MACE-MPA-0 (machine-learned potential) run on AgCuGa2O4 [P-6m2] finished: volume per atom = 12.0 Å³ per atom
SG4 run on Ba2BN2Cl [R-3m] finished: volume per atom = 23.6 Å³ per atom
hybrid DFT (HSE06) run on Ni2STe [#115], in the Cu2STe lattice finished: lowest q = 0 optical phonon frequency ν_opt (minus sign if imaginary) = 47.57 cm^-1
HISS run on Al5P2AsBi2 [#119] finished: lowest q = 0 optical phonon frequency ν_opt (minus sign if imaginary) = 42.58 cm^-1
hybrid DFT (HSE06) run on Pt10PdAu [C2/m] finished: volume per atom = 15.3 Å³ per atom
DFT (r2SCAN) run on Na6Al2AsP3 [#8] finished: average nearest-neighbor distance around As (CN = 2) = 2.512 Å, average nearest-neighbor distance around P (CN = 2) = 2.412 Å
DFT (LDA) run on GaTaO4 [Cmmm] finished: volume per atom = 10.6 Å³ per atom
OFR2 run on CuGePSe [#160] finished: electronic density of states near the Fermi level (within about 0.2 eV) = 0.160 states/eV per atom, average Fermi velocity = 3.934 10⁵ m/s
OFR2 run on Zr2AgGa [P4/mmm] finished: ΔH_f = -0.33 eV/atom
rVV10 run on C2N2 [#61] finished: lowest q = 0 optical phonon frequency ν_opt (minus sign if imaginary) = 45.25 cm^-1
DFT-PBEsol run on ScTiRuFe [#216] finished: ΔH_f = -0.42 eV/atom
r2SCAN+D3(BJ) run on Ag2TeCl6 [#148] (remark: without LO-TO splitting) finished: highest-frequency Γ mode without LO–TO splitting = 277 cm^-1
DFT (r2SCAN) run on ZrVC [I-42d] finished: theoretical density = 6.107 g/cm3, mean nearest-neighbor separation = 2.098 Å, unit cell dimension a = 7.291 Å, lattice constant c = 6.309 Å, mean bond length between the Zr site and its 3 nearest neighbours = 2.252 Å
DFT-PBEsol run on CsNaSe [P42/mmc] finished: m_h* (harmonic average over directions) = 1.673 m₀
rSCAN run on Ni2AuSn [#225] finished: electronic density of states near the Fermi level (within about 0.2 eV) = 0.503 states/eV per atom, average Fermi velocity = 7.026 10⁵ m/s
v2-sregTM run on Ta4Mo [P-1] finished: electronic density of states near the Fermi level (within about 0.4 eV) = 0.993 states/eV per atom
DFT-PBEsol run on Ba2AlVO6 [#225] finished: effective mass of electrons = 1.24 m₀
MACE-MPA-0 (machine-learned potential) run on TaO [#166], pressure: 8 GPa finished: lowest q = 0 optical phonon frequency ν_opt (minus sign if imaginary) = 246.1 cm^-1
DFT-PBEsol run on Ca2Y2AgAuTe6 [#38], biaxially strained by +2% in the (001) plane, cell otherwise fixed finished: E_strained − E_unstrained = 6.738 meV atom⁻¹, average of the two in-plane principal stresses (tension taken as positive) = 1.837 GPa
PET-MAD-S 1.6+D3(BJ) (machine-learned potential) run on Al5C3N [#186], (0001) biaxial strain, ε = -2% finished: volume per atom = 10.8 Å³ per atom [experiment: unstrained Al5C3N (P63mc): volume 11.22 Å³/atom (diffraction)]
PET-OMat-S (machine-learned potential) run on Zr2N [I41/amd], +1.5% biaxial strain in the (001) plane finished: lowest q = 0 optical phonon frequency ν_opt (minus sign if imaginary) = 158.1 cm^-1
SevenNet-0 (machine-learned potential) run on Nb4ZnSnC2 [#187] finished: bulk elastic modulus = 153 GPa
DFT (r2SCAN) run on In2SnO5 [#63] finished: ΔH_f = -1.80 eV/atom
DFT (r2SCAN) run on CoPdSi2 [#26], in the IrPdSi2 lattice finished: mean nearest-neighbor separation = 2.345 Å, mean bond length between the Co site and its 10 nearest neighbours = 2.588 Å
DFT-PBEsol run on Be2ZnCdS4 [#7], in the Be2ZnCdSe4 lattice finished: lowest q = 0 optical phonon frequency ν_opt (minus sign if imaginary) = 67.87 cm^-1
GAM run on Ga5Al2P3Sb4 [R3m], at 6 GPa finished: volume per atom = 24.1 Å³ per atom
r2SCAN+D3(BJ) run on RbKLi2Se2 [#99], (110) biaxial strain, ε = -3% finished: calculated band gap = 3.30 eV
EAM (force field) run on Au7Cu [Fm-3m] finished: longitudinal wave velocity of the polycrystalline aggregate = 3.379 km s⁻¹, v_t (polycrystal) = 1.333 km s⁻¹, θ_D^el = 177.1 K
DFT (r2SCAN) run on YSc3O8 [#8], (010) biaxial strain, ε = +0.8% finished: maximum first-shell bond length around scandium = 2.307 Å, strain component in the direction normal to (010) = -0.845 %
DFT (r2SCAN) run on In5Ga3Sb8 [#160] finished: volume per atom = 32.8 Å³ per atom
PET-MAD-S 1.6 (machine-learned potential) run on Mg5STe4 [R3m] (remark: without LO-TO splitting) finished: highest-frequency Γ mode without LO–TO splitting = 368 cm^-1
DFT-PBEsol run on Ca4NSbTe [Cmcm] finished: ΔH_f = -1.29 eV/atom